{"compound": "ScPbPBr2", "space_group": "#187", "system": "at 3 gigapascals", "method": "rVV10", "remark": "without LO-TO splitting", "highest optical phonon frequency at Γ [1/cm]": 419}
{"compound": "Ge2NbAsTe5", "space_group": "P3m1", "method": "optB88-vdW", "volume per atom [Å³ per atom]": 28.9}
{"compound": "cubic CsGeI3", "space_group": "#221", "method": "PBEsol", "calculated minimum direct band gap [eV]": 0.289, "experiment": "CsGeI3 (R3m): band gap = 1.6 eV"}
{"compound": "WMoS2Se2", "space_group": "P-6m2", "method": "r2SCAN+D3(BJ)", "m_e* [m_0]": 0.59}
{"compound": "PbCaTiZrO6", "space_group": "F-43m", "method": "TPSS", "volume per atom [Å³ per atom]": 13.0}
{"compound": "CuPt-ordered GaP0.5As0.5", "system": "+2.4% strain along [0001], no Poisson relaxation", "method": "HSE06", "calculated electronic band gap [eV]": 1.38, "experiment": "unstrained GaP0.5As0.5 (alloy, F-43m): band gap = 2.05 eV"}
{"compound": "Mg3CdO4", "space_group": "Pm-3m", "system": "+1% biaxial strain in the (001) plane", "method": "PBEsol", "m_e* [m_0]": 0.25}
{"compound": "AlB4N5", "space_group": "#160", "system": "biaxially strained by +2% in the (10-10) plane", "method": "GFN1-xTB (tight binding)", "m_e* [m_0]": 2.74}
{"compound": "WVSi2", "space_group": "Pmc21", "system": "on the lattice of WTiSi2", "method": "PBE", "average nearest-neighbor distance ⟨d_NN⟩ [Å]": 2.514, "V-site bond length averaged over the 7 nearest neighbours [Å]": 2.587}
{"compound": "tetradymite-type Sb2SeTe2", "space_group": "#166", "system": "biaxially strained by +1% in the (0001) plane", "method": "r2SCAN+rVV10", "volume per atom [Å³ per atom]": 31.3, "experiment": "unstrained Sb2SeTe2 (R-3m): volume = 30.32 Å³/atom (302 K, diffraction)"}
{"compound": "InAlO3", "space_group": "#160", "method": "TPSS", "formation energy [eV per atom]": -2.01}
{"compound": "GeSn2N4", "space_group": "#6", "method": "PET-OMat-S (machine-learned potential)", "lowest Γ-point phonon frequency excluding acoustic modes (imaginary reported as negative) [1/cm]": 57.76}
{"compound": "PtMn3", "space_group": "#221", "method": "PBE", "remark": "doubtful", "average v_F [10⁵ m/s]": 3.481}
{"compound": "InGaAl2N4", "space_group": "P3m1", "method": "PBEsol", "unit-cell parameter a [Å]": 3.223, "length of lattice vector c [Å]": 10.57, "mass density [g/cc]": 5.144, "average nearest-neighbor distance ⟨d_NN⟩ [Å]": 1.929, "minimum first-shell distance around N [Å]": 1.870, "longest center-to-vertex distance in the N coordination polyhedron [Å]": 2.181}
{"compound": "T′-La2CuO4", "space_group": "I4/mmm", "system": "+1.2% uniaxial strain along [110]", "method": "PET-OMat-S (machine-learned potential)", "volume per atom [Å³ per atom]": 14.7, "experiment": "unstrained La2CuO4 (Cmce): volume = 13.58 Å³/atom (diffraction)"}
{"compound": "VSi", "space_group": "#38", "system": "uniaxial strain ε = -0.5% along [001]", "method": "MACE-MPA-0 (machine-learned potential)", "remark": "doubtful: it relaxed to a cell whose proportions differ from the given one's by over 8%", "volume per atom [Å³ per atom]": 12.9}
{"compound": "AgSnAs", "space_group": "#131", "method": "r2SCAN", "remark": "doubtful: it includes the strain energy of another functional's geometry", "formation energy [eV per atom]": 0.25}
{"compound": "CuCr2S4", "space_group": "#10", "method": "PBEsol", "magnetic moment per atom [μ_B/atom]": 0.72, "experiment": "CuCr2S4 (Fd-3m): saturation moment per atom = 0.6571 μB (polycrystal, 4.2 K, pendulum magnetometer)"}
{"compound": "rock-salt HfC", "space_group": "Fm-3m", "system": "-3% biaxial strain in the (110) plane", "method": "AM05", "electronic DOS in a window of about ±0.2 eV centered on the Fermi energy [states/eV per atom]": 0.144}
{"compound": "GeBiSbTe4", "system": "sheet, -2% biaxial strain in its plane", "method": "PBE", "lowest Γ-point phonon frequency excluding acoustic modes (imaginary reported as negative) [1/cm]": 27.69}
{"compound": "ordered GeS0.5Se0.25Te0.25", "space_group": "#6", "system": "biaxially strained by +2% in the (001) plane", "method": "PBE0@PBE", "calculated minimum direct band gap [eV]": 1.901}
{"compound": "CdBiO2Cl", "space_group": "#63", "method": "LDA", "mass density [g/cc]": 7.646, "average nearest-neighbor distance ⟨d_NN⟩ [Å]": 2.401, "unit-cell parameter a [Å]": 5.562, "unit-cell parameter b [Å]": 11.20, "length of lattice vector c [Å]": 5.423, "Cd-site bond length averaged over the 4 nearest neighbours [Å]": 2.212}
{"compound": "TiNbMo2", "space_group": "#10", "method": "PBEsol", "remark": "without LO-TO splitting", "highest optical phonon frequency at Γ [1/cm]": 277}
{"compound": "WN", "space_group": "#186", "method": "SevenNet-l3i5 (machine-learned potential)", "volume per atom [Å³ per atom]": 10.3, "experiment": "WN (P-6m2): volume = 10.23 Å³/atom (diffraction)"}